First-principles data

Calculations on a (010) slab of titanium niobium silicide TiNbSi<sub>2</sub> (Immm) (slab thickness = 4.5 Å) with GGA-PBE yield a density of electronic states g(E) within roughly 0.2 eV on either side of the Fermi level of 0.603 states/eV per atom.
As measured, Sb4Se3S3 (alloy, Pnma) has a band gap of 1.33 eV (nanostructure, optical absorption). Calculations on a sheet of Sb4Se3S3 (Pmn21) (2 layers) with PBE+D3(BJ) yield a computed E<sub>gap</sub> of 0.92 eV.
With GGA-PBEsol, we obtain for a (001) film of NbC (about 11 Å thick, with Ta for the outermost Nb) a work function φ of 3.82 eV.
Calculations on CuAlSn2O6 (R3) with GGA-PBE yield a lattice parameter a of 5.329 Å and a c-axis length of 13.83 Å.
Calculations on the (001) surface of Ag2CuAl2 (Immm) (13.6 Å film) with PW91 (remark: doubtful: it includes the strain energy of another functional's geometry) yield a surface energy γ of 1.16 J m⁻².
With r²SCAN, we obtain for ordered Si<sub>0.5</sub>Ge<sub>0.25</sub>Sn<sub>0.25</sub> (R3m) a lattice parameter a of 4.090 Å, a c-axis length of 20.10 Å, a density of 4.234 g/cm^3, an average distance from each atom to its closest neighbor of 2.457 Å and a shortest distance between non-H atoms of 2.403 Å.
Calculations on a (110) slab of γ-CuI (F-43m) (slab thickness = 10.6 Å) with GGA-PBEsol yield an average distance from each atom to its closest neighbor of 2.541 Å, a vertical distance between the film's topmost and bottommost nuclei of 8.773 Å and a shortest nearest-neighbor distance of 2.516 Å.
Calculations on the tungsten hafnium selenide WHf<sub>3</sub>Se<sub>8</sub> (Pmm2) with rev-vdW-DF2 yield a density of electronic states g(E) within roughly 0.4 eV on either side of the Fermi level of 0.411 states/eV per atom.